Simulation summary

| Formula | Space group | Case | Theory | Remark | Result | measured |
|---|---|---|---|---|---|---|
| Al$_{2}$SSe | - | sheet | GGA-PBE | - | VBM depth below vacuum 6.0 eV | - |
| O$_{5}$TiW | I4mm | P = 1.5 GPa | LDA | - | lattice parameter along the a axis 5.095 Å; cell length c 9.117 Å; mass density 4.374 g/cm^3; shortest Ti–neighbor distance in the first coordination shell 1.839 Å; longest Ti–neighbour distance in the first coordination sphere 1.867 Å; dilatation ΔV/V -1.055 % | - |
| CdO$_{5}$Zn$_{4}$ | R3m | - | MACE-MPA-0 (machine-learned potential) | - | compression modulus 115 GPa | - |
| ZrS2 | P21/c | -1.6% biaxial strain in the (010) plane | PBE0@PBE | - | computed energy gap 2.1 eV | unstrained ZrS2 (P-3m1): band gap = 1.78 eV (single crystal, optical absorption) |
| antiperovskite NNi$_{3}$Zn | - | lattice parameters set to Mn$_{3}$ZnN values | LDA | - | magnetic moment 0.0 μ_B/atom | - |
| InN$_{3}$ScY | P3m1 | - | SevenNet-l3i5 (machine-learned potential) | - | elastic stiffness constant C$_{44}$ 78.30 GPa | - |
| Co6TiSiGe5 | P6mm | - | MS2 | - | magnetic moment 0.1 μ_B/atom | - |
| MoO$_{2}$ | - | sheet | optB88-vdW | - | computed energy gap 0.9 eV | - |
| GeSiV$_{6}$ | P$\bar{6}$m2 | - | GGA-PBEsol | - | volume 13 Å3/atom | - |
| O$_{3}$RuSr | I4/mcm | -0.75% equibiaxial strain in (001) | GGA-PBEsol | - | lattice parameter along the a axis 5.447 Å; cell length c 7.961 Å; mass density 6.654 g/cm^3; mean nearest-neighbor separation 2.080 Å; shortest Sr–neighbor distance in the first coordination shell 2.524 Å; longest Sr–neighbour distance in the first coordination sphere 3.042 Å | unstrained O3RuSr (orthorhombic, Pnma): density = 6.484 g/cm³ |
| Ge$_{7}$Si | Pmm2 | (001) biaxial strain, ε$_{∥}$ = +1%, ε$_{⊥}$ = 0 | LDA | - | E(ε) − E(0) 2.596 meV per atom; half-trace of the in-plane stress tensor (compression negative) 1.881 GPa | - |
| Na$_{2}$NbO$_{6}$Ta | R3 | +1.5% equibiaxial strain in (0001) | GGA-PBE | doubtful: the k-points may have missed a band edge, or a crossing of bands | average electron effective mass 2.98 m₀ | - |
| Rb4Br3Cl | Im-3m | - | r2SCAN+D4 | without LO-TO splitting | highest Γ-point phonon frequency 105 cm⁻¹ | - |
| Co$_{2}$Fe$_{5}$MnPd$_{2}$ | Amm2 | - | GGA-PBEsol | - | magnetic moment 1.8 μ_B/atom | - |
| MoW$_{3}$ | R$\bar{3}$m | +1.2% equibiaxial strain in (11$\bar{2}$0) | r²SCAN | - | N(E) within ~0.2 eV of E$_{F}$ 0.435 states/eV per atom; average v$_{F}$ 7.975 10⁵ m/s; E(ε) − E(0) 7.479 meV per atom; half-trace of the in-plane stress tensor (compression negative) 6.228 GPa | - |
| NaCl-type SbSn | - | uniaxial strain ∥ [001]: -0.5% | GGA-PBEsol | - | lowest optical-branch frequency at the BZ center (negative for an imaginary mode) 84.52 cm⁻¹ | - |
| CrB-type CaSi | Cmcm | P = 2 GPa | GGA-PBEsol | - | N(E) within ~0.2 eV of E$_{F}$ 0.462 states/eV per atom; melting temperature 1655 K | CaSi (Cmcm) at ambient pressure: melting point = 1324 °C, or 1597 K |
| Al$_{3}$Co | R$\bar{3}$m | - | GGA-PBE | - | magnetic moment 0.1 μ_B/atom | - |
| Si4CGe3 | Amm2 | - | GGA-PBEsol | - | volume 18 Å3/atom | - |
| C$_{7}$Si | P$\bar{4}$3m | +2.4% equibiaxial strain in (001) | GGA-PBEsol | - | lowest optical-branch frequency at the BZ center (negative for an imaginary mode) 513.8 cm⁻¹ | - |
| MgCuO2 | No. 187 | (0001)-plane biaxial strain: +2% | GGA-PBEsol | doubtful | E(ε) − E(0) 4.335 meV per atom; half-trace of the in-plane stress tensor (compression negative) 4.121 GPa | - |
| InNaSe$_{2}$ | R$\bar{3}$m | uniaxial strain ∥ [1$\bar{1}$00]: +2.4% | HSE06@PBE | - | computed energy gap 1.7 eV | - |
| Y3AlO6 | R3 | -0.8% biaxial strain in the (0001) plane | GGA-PBEsol | - | lattice parameter along the a axis 5.476 Å; cell length c 14.29 Å; mass density 5.230 g/cm^3; mean nearest-neighbor separation 2.023 Å; shortest O–neighbor distance in the first coordination shell 1.930 Å; longest O–neighbour distance in the first coordination sphere 2.363 Å | - |
| Ru2FeNi | No. 12 | (001)-plane biaxial strain: +2.4%, cell clamped out of plane | GGA-PBEsol | - | N(E) within ~0.2 eV of E$_{F}$ 1.237 states/eV per atom; average v$_{F}$ 3.354 10⁵ m/s; spin polarisation in the vicinity of the Fermi level -6.97 %; maximum spin magnetic moment on a single atom 2.280 μB; half-trace of the in-plane stress tensor (compression negative) 12.57 GPa | - |
| PbS | Fm$\bar{3}$m | lattice parameters set to PbSe values | GGA-PBEsol | - | Voigt–Reuss–Hill shear modulus 27.16 GPa; E$_{VRH}$ 65.79 GPa; elastic stiffness constant C$_{11}$ 91.05 GPa; elastic stiffness constant C$_{12}$ 11.45 GPa; elastic stiffness constant C$_{44}$ 20.93 GPa; Poisson's ratio (Voigt–Reuss–Hill average) 0.211 | unstrained PbS (Fm-3m): shear modulus = 34.3 GPa (treated as isotropic solid); unstrained PbS (cubic, Fm-3m): Young's modulus = 84 GPa (293 K, polycrystal average from single-crystal data); unstrained PbS (galena, Fm-3m): C11 = 127 GPa (single crystal, 298 K), C12 = 28.9 GPa (298 K), C44 = 25 GPa (single crystal, 298 K); unstrained PbS (rock salt, Fm-3m): Poisson's ratio = 0.28 (ultrasonic sound velocity) |
| Al$_{3}$N$_{8}$P$_{3}$ | R$\bar{3}$m | - | GGA-PBE | doubtful | orientationally averaged effective hole mass (harmonic average) 0.700 m₀ | - |
| B$_{4}$N$_{3}$Sb | P$\bar{6}$m2 | - | PBE+D3(BJ) | - | mass density 3.368 g/cm^3; mean nearest-neighbor separation 1.731 Å; lattice parameter along the a axis 2.999 Å; cell length c 13.11 Å; average of the 3 shortest interatomic distances from the Sb site 1.731 Å | - |
| ZrFeP | Pnma | - | GGA-PBE | - | maximum spin magnetic moment on a single atom 0.000 μB | - |
| Co4NiIrCu2 | P2/m | - | PET-OMat-S (machine-learned potential) | without LO-TO splitting | highest Γ-point phonon frequency 290 cm⁻¹ | - |
| 4H-Au | P63/mmc | -1.5% uniaxial strain along [0001] | GGA-PBEsol | - | strain averaged over the two transverse directions 0.672 % | - |
| Cu$_{2}$GaInO$_{4}$ | P2/m | uniaxial strain ∥ [100]: -1% | PBEsol+D3(BJ) | - | average electron effective mass 0.49 m₀ | - |
| CuO | P6$_{3}$/mmc | P = 1 GPa | MACE-MPA-0 (machine-learned potential) | - | volume 13 Å3/atom | CuO (C2/c) at ambient pressure: volume = 10.11 Å³/atom (diffraction) |